DFT results

Crystal; Space group; System; Method; Remark; Result; lab value
stannite-type CuZn2InS4; -; -; DFT (r2SCAN); -; lattice thermal conductivity in its best direction at 300 K by the Boltzmann equation in r2SCAN 13.70 W/(m K); -
monoclinic FeIn3Ti2O10; P21, #4; -; r2SCAN+U; -; theoretical least direct gap 2.65 eV; -
rhombohedral LaGdO2; R-3m, #166; -; DFT (r2SCAN); -; volume 15.9 Å³ per atom; -
orthorhombic Ba3CaO4; Amm2, #38; -; PBE0, of the electrons alone, at long wavelengths; -; "birefringence 0.017; refractive index 1.888"; -
K2NiF4-type Ca2GeO4; I4/mmm, #139; -; r2SCAN0; -; net moment 0.00 μB per atom; -
cubic Ti6AuIn(201) surface; Pm-3, #200; -; DFT (PBEsol); -; work function 3.99 eV; -
orthorhombic Rb2Zn3S4; Ibam, #72; -; hybrid DFT (HSE06); -; theoretical band gap 3.83 eV; -
orthorhombic Ga5Sb3S3; Pmm2, #25; -; the Bethe-Salpeter equation for an X-ray absorption spectrum (on r2SCAN's bands); at one of S's 2 sites; cross-section at the first peak of the S K edge by the Bethe-Salpeter equation 0.33 Mb; -
trigonal Sc9In3O2; P-3m1, #164; -; DFT (r2SCAN); -; energy of formation -1.25 eV per atom; -
cubic PbPo; Fm-3m, #225; -; hybrid DFT (HSE06); -; theoretical least direct gap 0.70 eV; -
tetragonal Re3Ni4(105) surface; I4/mmm, #139; spin polarisation off; DFT (r2SCAN); -; surface energy 2.73 J/m²; -
rhombohedral Li3Sc5Te8; R-3m, #166; -; HSE06 with spin-orbit coupling; -; "separation of the Weyl points nearest the Fermi level by HSE06 0.00 Å⁻¹; log10 of the conduction electrons per cm³ at 300 K by HSE06 21.24"; -
trigonal CaZn2F6; P-31m, #162; -; r2SCAN+rVV10; -; theoretical band gap 5.43 eV; -
monoclinic YTiNbO6; P21/c, #14; -; hybrid DFT (HSE06); -; theoretical band gap 5.05 eV; -
rhombohedral Y3CrO6; R-3, #148; -; DFT (r2SCAN); -; bulk modulus 161 GPa; -
tetragonal Ag3Te2; P-421m, #113; -; r2SCAN+rVV10; -; volume 25.5 Å³ per atom; -
Sc2Ni2Sn; P4/mbm; -; isotropic Eliashberg theory in r2SCAN; -; superconducting temperature by isotropic Eliashberg theory in r2SCAN 0.5 K; -
NaHgF3; R3c; (10-14) surface; r2SCAN+rVV10; -; surface energy 0.52 J/m²; -
triclinic Ag2CdSiSe3S(101) surface; P1, #1; -; DFT (r2SCAN); perhaps lowered by a distortion; surface energy 0.37 J/m²; -
SmTi4N6; Cmcm; -; DFT (r2SCAN); -; "lowest plasma frequency of any direction 1.37 eV; highest plasma frequency of any direction 3.79 eV; plasma frequency along a 3.79 eV; plasma frequency along b 1.67 eV; plasma frequency along c 1.37 eV; root-mean-square Fermi velocity 4.08 10⁵ m/s"; -
Sr2LaFe2O7; Cmme; -; DFT (r2SCAN); -; "largest atomic moment 3.47 μB; magnetisation 0.00 T; size of the spin polarisation at Fermi level 0.00 %; lead of parallel spins over the best other order -16 meV per magnetic atom"; -
rhombohedral ZnGaAsS; R3m, #160; -; AMSET without the carriers' screening of phonons (r2SCAN's bands fitted to HSE06's, with spin-orbit coupling); -; "mobility of electrons at 900 K by AMSET 123 cm²/(V s); peak power factor with electrons at 900 K by AMSET 11.0 μW/(cm K²); Seebeck coefficient with 10¹⁹ electrons per cm³ at 900 K by AMSET -216 μV/K; peak figure of merit with electrons at 900 K for an assumed lattice 0.48; mobility of electrons at 900 K by AMSET along the second-best axis 123 cm²/(V s); rate at which polar phonons scatter electrons in the pure crystal at 900 K 73.3 per ps"; -
NbNi2B2; C2/m; -; DFT (r2SCAN); -; volume 10.0 Å³ per atom; -
SrBi2Te4; R-3m; -; strained cells' levels (r2SCAN, without spin-orbit coupling); -; holes' deformation potential 3.0 eV; -
orthorhombic ZrWMo(100) surface; Imma, #74; -; DFT (r2SCAN); -; surface energy 2.94 J/m²; -
rhombohedral InGeTe3; R-3, #148; temperature: 300; Boltzmann equation in r2SCAN+rVV10; -; "mean lattice thermal conductivity at 300 K by the Boltzmann equation in r2SCAN 1.75 W/(m K); lattice thermal conductivity in its worst direction at 300 K by the Boltzmann equation in r2SCAN 0.72 W/(m K); ratio of the best direction's lattice thermal conductivity to the worst's at 300 K by the Boltzmann equation in r2SCAN 3.18; mean width of the phonons, as a share of their frequency, in r2SCAN with dispersion forces at 300 K 2.6 %; share of the lattice thermal conductivity that is tunnelling between modes in r2SCAN with dispersion forces at 300 K 5.78 %"; thermal conductivity 1.083 W/(m K) (polycrystal, 300 K, less the electrons' part, total conductivity less the Wiedemann-Franz electronic part)
cubic Bi12AlO20(110) surface; I23, #197; -; r2SCAN+rVV10; -; work function 5.29 eV; -
monoclinic Zn3Al2S6; C2, #5; -; DFT (r2SCAN); -; net moment 0.00 μB per atom; -
tetragonal ScV2O4; I41/amd, #141; -; r2SCAN+U; -; "density 4.41 g/cm³; energy above competing phases 27 meV/atom; states at Fermi level 0.14 per eV per atom"; -
orthorhombic Zn2GaO2N; Cmc21, #36; -; an independent-particle absorption spectrum (r2SCAN, shifted to HSE06's gap); -; "theoretical height of the onset of absorption above the band gap 0.02 eV; birefringence at 589 nm 0.028; refractive index at 589 nm 2.13"; -
phenacite-type Ge3N4(11-20) surface; -; -; DFT (r2SCAN); -; surface energy 1.62 J/m²; -
monoclinic Sc3SiTe2; C2/m, #12; -; DFT (r2SCAN); -; "width of the clear window above the lowest plasmon 0.00 eV; width of the hyperbolic range of photon energy 0.04 eV; chroma C* 4; lightness L* 68; redness a* 3; yellowness b* 2"; -